Simulation summary

formula & symmetry & method & remark & atomic volume [Å^3/atom] & experimental value \\
\hline
CaAuZn2 & Cmcm & DFT (r2SCAN) & - & 19.4 & - \\
Pb4SnS2Se3 & Cm & DFT-PBEsol & doubtful: it relaxed to a cell whose proportions differ from the given one's by over 8% & 26.9 & - \\
Ca2AuGa & Fm-3m & DFT-PBEsol & - & 23.1 & - \\
SrCaAg2O4 & P-1 & hybrid DFT (HSE06) & - & 14.5 & - \\
YPt2Ge2 & P4/nmm & SevenNet-l3i5 (machine-learned potential) & doubtful: it relaxed to a cell whose proportions differ from the given one's by over 8% & 18.8 & - \\
AgCu2 & P3112 & DFT (r2SCAN) & - & 13.4 & - \\
LaLuS3 & Pnma & PET-OMAD-S (machine-learned potential) & - & 23.7 & - \\
Ag2Al2SSe3 & C2 & DFT (r2SCAN) & - & 23.6 & - \\
Cs2MnF2Cl4 & I4/mmm & DFT (r2SCAN) & - & 27.8 & - \\
Ag4TiTe4 & I-42m & GAM & - & 33.1 & - \\
RaNaAgSiS4 & C2 & DFT-PBEsol & - & 23.7 & - \\
Cs2Ga2As2O & C2/m & OFR2 & - & 25.9 & - \\
Ti2VSi2 & P4/mbm & DFT-PBEsol & - & 14.2 & - \\
Ba3CaMg2 & P4/mmm & PET-OMat-S (machine-learned potential) & - & 45.9 & - \\
YAlO3 & Pmc21 & r2SCAN+D3(BJ)-ATM & - & 10.8 & YAlO3 (P63/mmc): volume 12.34 Å³/atom (diffraction) \\
Pd7BiAs2 & Fmmm & DFT-PBEsol & - & 16.6 & - \\
AlGaP2Te4Se4 & P1 & hybrid DFT (HSE06) & - & 30.8 & - \\
In3BiS2SeTe3 & Imm2 & MACE-MPA-0 (machine-learned potential) & - & 28.4 & - \\
Hf3N4 & R-3m & PET-OMat-S (machine-learned potential) & - & 12.1 & Hf3N4 (I-43d): volume 10.75 Å³/atom (diffraction) \\
Pd8SnPb3 & Pm & DFT-PBEsol & - & 17.3 & - \\
CsUO3Br & P21/m & MACE-MPA-0 (machine-learned potential) & - & 25.7 & - \\
Ba3La3As2PSe3 & Cm & hybrid DFT (HSE06) & - & 32.6 & - \\
Pd2Au3Sn2 & C2/m & WC & - & 18.1 & - \\
TmHg & Pm-3m & SevenNet-0 (machine-learned potential) & - & 24.9 & volume 23.96 Å³/atom (diffraction) \\
NiAu4Zn3 & P4/mmm & DFT-PBEsol & - & 14.8 & - \\
CrSi2 & Fddd & DFT-PBEsol & - & 11.6 & CrSi2 (P6422): volume 12.02 Å³/atom (diffraction) \\
PbCd2Se3 & C2/c & hybrid DFT (HSE06) & - & 25.1 & - \\
Pb4Sn4SeS5Te2 & Fmm2 & BEEF-vdW & - & 30.0 & - \\
Rh4Co5 & I4/mmm & DFT (r2SCAN) & - & 12.5 & - \\
CaCdGe & P4/nmm & DFT-PBEsol & - & 23.0 & - \\
YLuGe2O7 & C2 & mBEEF & - & 13.8 & - \\
RbLi2Br2Cl & Imm2 & hybrid DFT (HSE06) & - & 26.4 & - \\